DFT results

| Compound | Space group | System | Method | Pourbaix decomposition energy at pH 14 and 1.23 V [eV per atom] | Atomic fraction lost to dissolution or gas evolution at pH 14 and 1.23 V (excluding O and H) [%] | Volume of oxygen-bearing solid decomposition products relative to the original volume at 1.23 V and pH 14 |
|---|---|---|---|---|---|---|
| Na2NiFeO4 | Pc | pH: 14 | a Pourbaix diagram (r2SCAN+U, with tabulated energies of ions and oxides) | 0.19 | 62 | 0.4 |